We ran PET-OMat-S (machine-learned potential) on BCCo<sub>2</sub>Pt<sub>2</sub>Y<sub>4</sub> [I4/mmm] and found that its highest zone-center phonon frequency of the computed cell is 823.8 1/cm. We ran r²SCAN on InGaPAs [Pmc21] (remark: without LO-TO splitting) and found that its highest-frequency Γ mode without LO–TO splitting is 357 1/cm. When Au<sub>2</sub>In<sub>6</sub>Pd<sub>3</sub>Pt [Immm] is calculated with PET-OMat-S (machine-learned potential), the bulk modulus B<sub>0</sub> is 98 GPa. We ran M11 on O<sub>3</sub>Sr [Aea2] (under +3% shear between [100] and [010]) and found that its calculated E<sub>gap</sub> is 10.20 eV. We ran HSE06 on C<sub>4</sub>CdHgN<sub>4</sub>S<sub>4</sub> [I-4] (-1.5% [100] uniaxial strain) and found that its calculated E<sub>gap</sub> is 3.63 eV. When unstrained C4CdHgN4S4 (I-4) is measured, the band gap is 3.27 eV. We ran HSE06 on MgIn2Se4 [I-42m] and found that its frequency of the lowest Γ-point optical mode (negative values denote imaginary frequencies) is 65.80 1/cm. We ran LDA on Al<sub>3</sub>InN<sub>2</sub>P<sub>2</sub> [P3m1] and found that its average DOS within approximately ±0.2 eV of the Fermi level is 0.097 states/eV per atom. We ran GGA-PBEsol on K<sub>3</sub>S<sub>2</sub>Se<sub>2</sub>V [Cmm2] and found that its effective mass of electrons is 3.45 m_0. We ran HSE06 on CaHMgP [R-3m] ((11-20) biaxial strain, ε = +2%) and found that its frequency of the lowest Γ-point optical mode (negative values denote imaginary frequencies) is 113.5 1/cm. We ran GGA-PBEsol on ZrTiNi2Ge4 [P4mm] and found that its frequency of the lowest Γ-point optical mode (negative values denote imaginary frequencies) is 96.39 1/cm. We ran GGA-PBEsol on CuNbO<sub>6</sub>V [P1] and found that its formation energy is -2.04 eV/atom. We ran r²SCAN+SOC on Pd4CuSi3 [P4/mmm] and found that its calculated E<sub>gap</sub> is 0.00 eV. When Ga<sub>2</sub>N<sub>4</sub>SnZn [I-4] is calculated with GGA-PBEsol, the frequency of the lowest Γ-point optical mode (negative values denote imaginary frequencies) is 155.4 1/cm. We ran MS1 on Ag<sub>2</sub>MgSc<sub>3</sub> [P4/mmm] (in the unit cell of MgSc<sub>3</sub>Pd<sub>2</sub>) and found that its average DOS within approximately ±0.2 eV of the Fermi level is 0.776 states/eV per atom. We ran r²SCAN on nitinol (TiNi) [Pnma] and found that its D<sub>calc</sub> is 6.623 g/cm3, its average nearest-neighbour interatomic distance is 2.484 Å, its lattice parameter a is 5.158 Å, its length of lattice vector b is 4.064 Å, its unit-cell edge length c is 5.097 Å and its mean bond length between the Ni site and its 11 nearest neighbours is 2.603 Å. Experiment gives TiNi (high-temperature phase, Pm-3m) a density of 6.45 g/cm³ (Nitinol, near-equiatomic). We ran r²SCANh+SOC on GaIn<sub>4</sub>P<sub>3</sub>Sb<sub>2</sub> [R3m] ((11-20) biaxial strain, ε = -0.8%) and found that its energy relative to the unstrained structure is 1.592 meV per atom and its mean in-plane stress σ<sub>∥</sub> (positive = tensile) is -1.107 GPa. We ran HSE06 on SnSe2 [I-42d] (-3% uniaxial strain along [110]) and found that its frequency of the lowest Γ-point optical mode (negative values denote imaginary frequencies) is 40.92 1/cm. When Ge2SSe3 [Cm] (-3.6% biaxial strain in the (001) plane, other dimensions held) is calculated with QSGW, the calculated E<sub>g</sub>^dir is 2.977 eV. We ran OFR2 on H<sub>2</sub>O<sub>6</sub>Sb<sub>2</sub>Zr [P-3m1] and found that its hole conductivity effective mass (directional harmonic mean) is 2.651 m_0. We ran GGA-PBEsol on BiLaLi<sub>2</sub>Te<sub>4</sub> [P2/m] (in the unit cell of Li<sub>2</sub>YBiTe<sub>4</sub>) (remark: without LO-TO splitting) and found that its highest-frequency Γ mode without LO–TO splitting is 244 1/cm. When AsHSi [P3m1] is calculated with r²SCAN+D3(BJ), the calculated E<sub>g</sub>^dir is 3.283 eV. When B<sub>2</sub>NP [P-4m2] is calculated with GGA-PBEsol (remark: without LO-TO splitting), the highest-frequency Γ mode without LO–TO splitting is 974 1/cm. When Mg3Pd2Ag3 [P-62m] is calculated with GGA-PBEsol, the average DOS within approximately ±0.2 eV of the Fermi level is 0.326 states/eV per atom, the G<sub>H</sub> is 33.41 GPa, the polycrystalline Young's modulus (Hill) is 89.37 GPa, the second-order elastic constant C<sub>11</sub> is 146.0 GPa, the second-order elastic constant C<sub>12</sub> is 83.85 GPa and the second-order elastic constant C<sub>13</sub> is 62.30 GPa. When ε-Ag<sub>3</sub>Sn is calculated with r²SCAN, the average DOS within approximately ±0.2 eV of the Fermi level is 0.250 states/eV per atom.